zinc-blende GaN in F-43m by Boltzmann equation in the hybrid HSE06 → HSE06 BTE fraction of phonon thermal conductivity arising from intermode tunneling at 300 K 0.59 %, max-to-min anisotropy ratio of the phonon thermal conductivity at 300 K from HSE06 BTE calculations 1.00, lowest principal lattice thermal conductivity (LTC) at 300 K from an HSE06 phonon BTE calculation 226.27 W/(m K), average fractional linewidth Γ/ω at T = 300 K from the HSE06 phonon BTE 0.16 %, directionally averaged HSE06 κ$_L$ at 300 K 226.3 W/(m K) [lab value: GaN (P63mc): thermal conductivity 210 W/(m K) (300 K)]
Sc2TiO5 in Cmc21 by Boltzmann equation in the hybrid HSE06 → HSE06 BTE fraction of phonon thermal conductivity arising from intermode tunneling at 300 K 6.96 %, max-to-min anisotropy ratio of the phonon thermal conductivity at 300 K from HSE06 BTE calculations 1.24, lowest principal lattice thermal conductivity (LTC) at 300 K from an HSE06 phonon BTE calculation 8.00 W/(m K), average fractional linewidth Γ/ω at T = 300 K from the HSE06 phonon BTE 2.23 %, directionally averaged HSE06 κ$_L$ at 300 K 9.2 W/(m K)
pseudobrookite-type FeTi$_2$O$_5$ by Boltzmann equation in the hybrid HSE06 → HSE06 BTE fraction of phonon thermal conductivity arising from intermode tunneling at 300 K 9.70 %, mean phonon Γ/ω (HSE06, 300 K) 3.5 %
CdSiAsP in I212121 by Boltzmann equation in the hybrid HSE06 → HSE06 BTE fraction of phonon thermal conductivity arising from intermode tunneling at 300 K 0.71 %, max-to-min anisotropy ratio of the phonon thermal conductivity at 300 K from HSE06 BTE calculations 1.08, lowest principal lattice thermal conductivity (LTC) at 300 K from an HSE06 phonon BTE calculation 9.07 W/(m K), average fractional linewidth Γ/ω at T = 300 K from the HSE06 phonon BTE 0.96 %, directionally averaged HSE06 κ$_L$ at 300 K 9.5 W/(m K)
tetragonal BaZrN$_2$ in P4/nmm by Boltzmann equation in the hybrid HSE06 → HSE06 BTE fraction of phonon thermal conductivity arising from intermode tunneling at 300 K 3.64 %, max-to-min anisotropy ratio of the phonon thermal conductivity at 300 K from HSE06 BTE calculations 1.94, lowest principal lattice thermal conductivity (LTC) at 300 K from an HSE06 phonon BTE calculation 2.92 W/(m K), average fractional linewidth Γ/ω at T = 300 K from the HSE06 phonon BTE 2.21 %, directionally averaged HSE06 κ$_L$ at 300 K 4.75 W/(m K)
ullmannite-type IrSbSe in P2$_1$3 by Boltzmann equation in the hybrid HSE06 → HSE06 BTE fraction of phonon thermal conductivity arising from intermode tunneling at 300 K 0.40 %, max-to-min anisotropy ratio of the phonon thermal conductivity at 300 K from HSE06 BTE calculations 1.00, lowest principal lattice thermal conductivity (LTC) at 300 K from an HSE06 phonon BTE calculation 21.21 W/(m K), average fractional linewidth Γ/ω at T = 300 K from the HSE06 phonon BTE 0.21 %, directionally averaged HSE06 κ$_L$ at 300 K 21.21 W/(m K)
monoclinic Ba$_2$GeP$_2$ in P2$_1$/c by Boltzmann equation in the hybrid HSE06 → HSE06 BTE fraction of phonon thermal conductivity arising from intermode tunneling at 300 K 6.96 %, maximum-to-minimum directional phonon thermal conductivity ratio at 300 K from HSE06 1.13, smallest principal value of the lattice thermal conductivity tensor at 300 K (HSE06) 1.71 W/(m K), mean phonon Γ/ω (HSE06, 300 K) 1.8 %, direction-averaged lattice thermal conductivity κ$_{lat}$ at 300 K from the HSE06 phonon BTE 1.80 W/(m K)
orthorhombic CaZrO3 in Pnma by Boltzmann equation in the hybrid HSE06 → HSE06 BTE fraction of phonon thermal conductivity arising from intermode tunneling at 300 K 15.51 %, max-to-min anisotropy ratio of the phonon thermal conductivity at 300 K from HSE06 BTE calculations 1.17, lowest principal lattice thermal conductivity (LTC) at 300 K from an HSE06 phonon BTE calculation 3.93 W/(m K), average fractional linewidth Γ/ω at T = 300 K from the HSE06 phonon BTE 2.86 %, direction-averaged lattice thermal conductivity κ$_{lat}$ at 300 K from the HSE06 phonon BTE 4.35 W/(m K), κ$_l$,avg (HSE06, T = 300 K, grain size 20 nm) 2.51 W/(m K) [lab value: thermal conductivity 4.6 W/(m K) (commercial dielectric ceramic grade)]
tetragonal Ga$_2$SnTe in I-42d by Boltzmann equation in the hybrid HSE06 → HSE06 BTE fraction of phonon thermal conductivity arising from intermode tunneling at 300 K 1.56 %, max-to-min anisotropy ratio of the phonon thermal conductivity at 300 K from HSE06 BTE calculations 1.13, lowest principal lattice thermal conductivity (LTC) at 300 K from an HSE06 phonon BTE calculation 7.68 W/(m K), average fractional linewidth Γ/ω at T = 300 K from the HSE06 phonon BTE 1.22 %, directionally averaged HSE06 κ$_L$ at 300 K 8.4 W/(m K)
monoclinic La$_2$CrO$_6$ in C2/c by Boltzmann equation in the hybrid HSE06 → HSE06 BTE fraction of phonon thermal conductivity arising from intermode tunneling at 300 K 20.82 %, max-to-min anisotropy ratio of the phonon thermal conductivity at 300 K from HSE06 BTE calculations 2.04, lowest principal lattice thermal conductivity (LTC) at 300 K from an HSE06 phonon BTE calculation 1.13 W/(m K), average fractional linewidth Γ/ω at T = 300 K from the HSE06 phonon BTE 4.46 %, directionally averaged HSE06 κ$_L$ at 300 K 1.87 W/(m K)
monoclinic CoTi$_2$O$_2$(PO$_4$)$_2$ in P2$_1$/c by Boltzmann equation in the hybrid HSE06 → HSE06 BTE fraction of phonon thermal conductivity arising from intermode tunneling at 300 K 12.60 %, average fractional linewidth Γ/ω at T = 300 K from the HSE06 phonon BTE 1.79 %
monoclinic AlNbO$_4$ in C2/m by Boltzmann equation in the hybrid HSE06 → HSE06 BTE fraction of phonon thermal conductivity arising from intermode tunneling at 300 K 2.37 %, max-to-min anisotropy ratio of the phonon thermal conductivity at 300 K from HSE06 BTE calculations 1.45, lowest principal lattice thermal conductivity (LTC) at 300 K from an HSE06 phonon BTE calculation 15.03 W/(m K), average fractional linewidth Γ/ω at T = 300 K from the HSE06 phonon BTE 1.32 %, direction-averaged lattice thermal conductivity κ$_{lat}$ at 300 K from the HSE06 phonon BTE 17.38 W/(m K), κ$_l$,avg (HSE06, T = 300 K, grain size 20 nm) 5.42 W/(m K) [lab value: thermal conductivity 2 W/(m K) (polycrystal, 90.6% dense, 298 K, laser flash with DSC heat capacity)]
orthorhombic Hf$_4$CuN$_2$ in Cmcm by Boltzmann equation in the hybrid HSE06 → HSE06 BTE fraction of phonon thermal conductivity arising from intermode tunneling at 300 K 0.73 %, average fractional linewidth Γ/ω at T = 300 K from the HSE06 phonon BTE 0.27 %
rhombohedral ScInTe$_2$ in R-3m by Boltzmann equation in the hybrid HSE06 → HSE06 BTE fraction of phonon thermal conductivity arising from intermode tunneling at 300 K 9.49 %, mean phonon Γ/ω (HSE06, 300 K) 5.0 %
monoclinic La$_2$SiO$_5$ in P2$_1$/c by Boltzmann equation in the hybrid HSE06 → HSE06 BTE fraction of phonon thermal conductivity arising from intermode tunneling at 300 K 16.30 %, max-to-min anisotropy ratio of the phonon thermal conductivity at 300 K from HSE06 BTE calculations 1.36, lowest principal lattice thermal conductivity (LTC) at 300 K from an HSE06 phonon BTE calculation 2.54 W/(m K), average fractional linewidth Γ/ω at T = 300 K from the HSE06 phonon BTE 2.64 %, directionally averaged HSE06 κ$_L$ at 300 K 2.98 W/(m K)
thiospinel MgCr$_2$S$_4$ by Boltzmann equation in the hybrid HSE06 → HSE06 BTE fraction of phonon thermal conductivity arising from intermode tunneling at 300 K 1.99 %, average fractional linewidth Γ/ω at T = 300 K from the HSE06 phonon BTE 0.41 %
wolframite-type MnMoO$_4$ by Boltzmann equation in the hybrid HSE06 → HSE06 BTE fraction of phonon thermal conductivity arising from intermode tunneling at 300 K 13.19 %, mean phonon Γ/ω (HSE06, 300 K) 3.4 %
CuPt-ordered Ga$_{0.5}$Al$_{0.5}$As by Boltzmann equation in the hybrid HSE06 → HSE06 BTE fraction of phonon thermal conductivity arising from intermode tunneling at 300 K 0.00 %, max-to-min anisotropy ratio of the phonon thermal conductivity at 300 K from HSE06 BTE calculations 1.18, lowest principal lattice thermal conductivity (LTC) at 300 K from an HSE06 phonon BTE calculation 39.24 W/(m K), average fractional linewidth Γ/ω at T = 300 K from the HSE06 phonon BTE 0.30 %, directionally averaged HSE06 κ$_L$ at 300 K 44.0 W/(m K) [lab value: Ga0.5Al0.5As (alloy, F-43m): thermal conductivity 11 W/(m K) (alloy)]
Ca3WO6 in P21/c by Boltzmann equation in the hybrid HSE06 → HSE06 BTE fraction of phonon thermal conductivity arising from intermode tunneling at 300 K 28.12 %, max-to-min anisotropy ratio of the phonon thermal conductivity at 300 K from HSE06 BTE calculations 1.11, lowest principal lattice thermal conductivity (LTC) at 300 K from an HSE06 phonon BTE calculation 2.20 W/(m K), mean phonon Γ/ω (HSE06, 300 K) 4.8 %, directionally averaged HSE06 κ$_L$ at 300 K 2.34 W/(m K)
tetragonal FeCrTeO$_6$ in P4$_2$nm by Boltzmann equation in the hybrid HSE06 → HSE06 BTE fraction of phonon thermal conductivity arising from intermode tunneling at 300 K 1.36 %, mean phonon Γ/ω (HSE06, 300 K) 0.9 %
tetragonal AgZn$_2$GaS$_4$ in I-42m by Boltzmann equation in the hybrid HSE06 → HSE06 BTE fraction of phonon thermal conductivity arising from intermode tunneling at 300 K 1.88 %, max-to-min anisotropy ratio of the phonon thermal conductivity at 300 K from HSE06 BTE calculations 1.10, lowest principal lattice thermal conductivity (LTC) at 300 K from an HSE06 phonon BTE calculation 5.29 W/(m K), average fractional linewidth Γ/ω at T = 300 K from the HSE06 phonon BTE 1.75 %, direction-averaged lattice thermal conductivity κ$_{lat}$ at 300 K from the HSE06 phonon BTE 5.66 W/(m K), κ$_l$,avg (HSE06, T = 300 K, grain size 20 nm) 1.53 W/(m K)
orthorhombic Mg$_2$GaPN$_4$ in Pmn2$_1$ by Boltzmann equation in the hybrid HSE06 → HSE06 BTE fraction of phonon thermal conductivity arising from intermode tunneling at 300 K 0.48 %, max-to-min anisotropy ratio of the phonon thermal conductivity at 300 K from HSE06 BTE calculations 1.52, lowest principal lattice thermal conductivity (LTC) at 300 K from an HSE06 phonon BTE calculation 33.27 W/(m K), mean phonon Γ/ω (HSE06, 300 K) 0.6 %, directionally averaged HSE06 κ$_L$ at 300 K 43.48 W/(m K)
rhombohedral HgAl$_4$As$_4$S in R3m by Boltzmann equation in the hybrid HSE06 → HSE06 BTE fraction of phonon thermal conductivity arising from intermode tunneling at 300 K 1.00 %, max-to-min anisotropy ratio of the phonon thermal conductivity at 300 K from HSE06 BTE calculations 5.66, lowest principal lattice thermal conductivity (LTC) at 300 K from an HSE06 phonon BTE calculation 2.25 W/(m K), average fractional linewidth Γ/ω at T = 300 K from the HSE06 phonon BTE 1.40 %, directionally averaged HSE06 κ$_L$ at 300 K 9.25 W/(m K)
Y3InN2 in P63/mmc by Boltzmann equation in the hybrid HSE06 → HSE06 BTE fraction of phonon thermal conductivity arising from intermode tunneling at 300 K 1.82 %, mean phonon Γ/ω (HSE06, 300 K) 1.5 %